Calculations on InSbSe2Te in No. 160 with LDA yield a Voigt–Reuss–Hill shear modulus of 16.19 GPa, a polycrystalline Young's modulus (Hill) of 43.33 GPa, an elastic stiffness constant C11 of 88.78 GPa, an elastic stiffness constant C12 of 40.19 GPa and an elastic stiffness constant C13 of 31.16 GPa.
With PET-OMat-S (machine-learned potential), we obtain for IrNiSi4 in No. 123 (remark: without LO-TO splitting) a maximum zone-center phonon frequency (no LO-TO splitting) of 424 cm^-1.
With GW (G₀W₀@PBE), we obtain for lanthanum lutetium oxide (LaLuO3) in No. 156 (+2.4% (0001) biaxial strain) (remark: doubtful: the result may have an error that comes from the set-up or the analysis) a calculated band gap of 5.29 eV. Experiment gives unstrained LaLuO3 (perovskite, Pnma) an optical gap of 5.6 eV.
Calculations on CsCoV2O7 in No. 13 with r²SCAN yield a net magnetization of 0.00 Bohr magnetons per atom.
With PBEsol, we obtain for CdZn2SSe2 in No. 156 (remark: doubtful) an orientationally averaged electronic relative permittivity ε_r,∞ of 7.132 and a static refractive index n(0) averaged over directions of 2.671.
Calculations on ZrGeSi4N8 in No. 160 with GFN1-xTB (tight binding) yield an effective mass of electrons of 1.37 m_0.
With PBEsol+D3, we obtain for AlN in Fm-3m (+2.4% shear strain between [001] and [110]) a calculated minimum direct energy gap of 5.395 eV. Experiment gives AlN (F-43m) a smallest direct gap of 5.93 eV (film, spectroscopic ellipsometry).
With r²SCAN, we obtain for CuAlTi2O6 in R3 (remark: doubtful) an orientationally averaged electronic relative permittivity ε_r,∞ of 8.158 and a static refractive index n(0) averaged over directions of 2.856.
With r²SCAN, we obtain for ordered TiPtGe0.5Si0.5 in No. 31 (-1% uniaxial strain parallel to [010]) an a-axis length of 3.850 angstrom, a b of 6.335 angstrom, a unit cell dimension c of 7.444 angstrom, a calculated density of 10.73 g/cm³, a mean nearest-neighbour (NN) spacing of 2.493 angstrom and a distance from titanium to the closest atom in its first coordination shell of 2.642 angstrom.
Calculations on tetragonal BaTiO3 in P4mm (+0.5% uniaxial strain along [100]) with rigid-ion Morse (force field) (remark: doubtful) yield an atomic volume of 12.8 Å³/atom. As measured, unstrained BaTiO3 (P4mm) has a volume of 12.81 Å³/atom (298 K, diffraction).
With SevenNet-0 (machine-learned potential), we obtain for C1b MnPtSn (-2% (111) biaxial strain) an atomic volume of 19.8 Å³/atom. Measurements on unstrained MnPtSn (F-43m) find a volume of 20.47 Å³/atom (diffraction).
Calculations on Ge3C in No. 164 with PBE yield an E_form of 0.57 eV per atom.
Calculations on CoIr2NiSi4 in No. 6 with PBE yield a mean Ir-site bond distance (CN = 10) of 2.605 angstrom.
With PBE, we obtain for CuPt-ordered In0.5Ga0.5Sb an E_form of -0.12 eV per atom.
Calculations on ordered HfGe0.5Si0.5O4 in No. 47 with PBE yield an atomic volume of 11.0 Å³/atom.
Calculations on YLuSi2O7 in No. 5 with HSE06@PBE yield a calculated band gap of 6.80 eV.